DFT results

Pb3GeO8 in R-3, No. 148 by HISS+SOC -> average electron effective mass 0.15 m0
V2Se5 in C2/c, No. 15 by GGA-PBEsol -> average volume per atom 20.3 A^3/atom
Y2InS in R-3m, No. 166 by GGA-PBEsol -> average volume per atom 24.2 A^3/atom
GaAlNP in R3m by HSE -> density of electronic states g(E) within roughly 0.2 eV on either side of the Fermi level 0.030 states/eV per atom, modulus of rigidity (Hill average) 68.15 GPa, Hill-averaged Young's modulus 172.1 GPa, elastic stiffness constant C11 214.3 GPa, elastic stiffness constant C12 66.47 GPa, elastic stiffness constant C13 61.81 GPa
Zn3Se2Te in P3m1, No. 156 by Stillinger-Weber (force field) (remark: without LO-TO splitting) -> highest phonon wavenumber at q = 0 (without LO–TO splitting) 323 1/cm
HgCd4S2Se3 in R3m by OFR2 -> computed VBM–CBM gap 0.33 eV
AgPN2 in I-42d, No. 122 by RPA@r²SCAN -> enthalpy of formation -0.06 eV atom⁻¹
MoPt2-type VPt2 in Immm, -2.25% biaxial strain in the (010) plane by GGA-PBEsol -> average volume per atom 13.9 A^3/atom [measured: unstrained VPt2 (Immm): volume 14.39 Å³/atom (diffraction)]
chalcopyrite MgSiN2, +3% biaxial strain in the (001) plane by HSE -> computed VBM–CBM gap 4.89 eV [measured: unstrained MgSiN2 (Pna21): band gap 5.6 eV (X-ray emission and absorption)]
Ni3In2Bi in P-6m2 by BEEF-vdW (remark: without LO-TO splitting) -> highest phonon wavenumber at q = 0 (without LO–TO splitting) 203 1/cm
MgHg3SSe2Te in Cm, No. 8, -2.4% biaxial strain in the (100) plane by r²SCAN -> longest center-to-vertex distance in the Te coordination polyhedron 2.806 Å, out-of-plane strain ε⊥ for the (100) orientation 2.159 %
Fr2CdTe2 in Ibam, No. 72 by PET-MAD-S 1.6 (machine-learned potential) (remark: without LO-TO splitting) -> highest phonon wavenumber at q = 0 (without LO–TO splitting) 151 1/cm
YZr4O9 in P1, at 2.5 GPa by PET-OMat-S (machine-learned potential) (remark: without LO-TO splitting) -> highest phonon wavenumber at q = 0 (without LO–TO splitting) 599 1/cm
NaLi3Cl2I2 in C2, No. 5 by r²SCAN -> maximum zone-centre phonon frequency ω_max of the modelled cell 369.6 1/cm, excess enthalpy over a mechanical mixture of I-42d Li2ClI and I-42d Na2ClI 0.975 meV per atom
RbNaMg2As2 in P4mm by GGA-PBEsol -> lowest q = 0 optical phonon frequency ν_opt (minus sign if imaginary) 76.60 1/cm
HfAl2 in Cmmm, No. 65 by GGA-PBEsol -> bulk elastic modulus 114 GPa
BaSnN2 in P4/nmm, No. 129 by MS-B86bl -> average volume per atom 18.2 A^3/atom
CaZn4O5 in I4/mmm, No. 139 by r²SCAN -> enthalpy of formation -1.81 eV atom⁻¹
delta-Al3Ni2 in P-3m1, No. 164, +0.75% shear strain between [0001] and [11-20] by r²SCAN+rVV10 -> density of electronic states g(E) within roughly 0.2 eV on either side of the Fermi level 0.234 states/eV per atom, strain-induced change in total energy 0.235 meV per atom, stress in shear 0.768 GPa
HfSnO4 in Pnc2, No. 30 by HSE -> computed VBM–CBM gap 4.79 eV
Na2TlInBr4 in P2/m, No. 10, +1.5% uniaxial strain along [100] by HSE -> computed direct band gap 3.390 eV, strain-induced change in total energy 0.357 meV per atom, uniaxial stress (tension positive) 0.238 GPa
CsCl-type TiRu, -3% uniaxial strain along [111] by HSE -> lowest q = 0 optical phonon frequency ν_opt (minus sign if imaginary) 230.1 1/cm
LiRbNa2S2 in P4mm, No. 99 by WC (remark: doubtful) -> directional harmonic mean hole mass ⟨1/mh*⟩⁻¹ 0.873 m0
Mg2ZnO3 in C2/m, No. 12 by HSE -> enthalpy of formation -2.34 eV atom⁻¹
LaY2In in Pmm2 by HSE -> computed VBM–CBM gap 0.00 eV
Ga3AlP2N2 in Pm, No. 6 by mBJ -> directional harmonic mean hole mass ⟨1/mh*⟩⁻¹ 0.513 m0
Na2CaCl4 in C2/m, No. 12 by r²SCAN+D3(BJ) -> average volume per atom 25.0 A^3/atom
InAl2P2Bi in Cm, No. 8, on the lattice of InAl2P2Sb by B1WC -> computed direct band gap 1.381 eV
ScNbO4 in F-43m, on the lattice of AlNbO4 by r²SCAN -> computed VBM–CBM gap 5.70 eV [measured: ScNbO4 (P2/c): optical gap 4.8 eV (from a fit with excitons, not a Tauc plot, at room temperature, by diffuse reflectance, on a powder)]
CdGaSbTe in R3m, No. 160 by r²SCAN -> average volume per atom 31.9 A^3/atom
HfWN2 in P-6m2, No. 187 by vdW-DF3-opt1 -> computed VBM–CBM gap 0.00 eV
BeHgZn2S4 in R3m, +1.5% uniaxial strain along [1-100] by r²SCAN -> low-frequency dielectric constant 11.1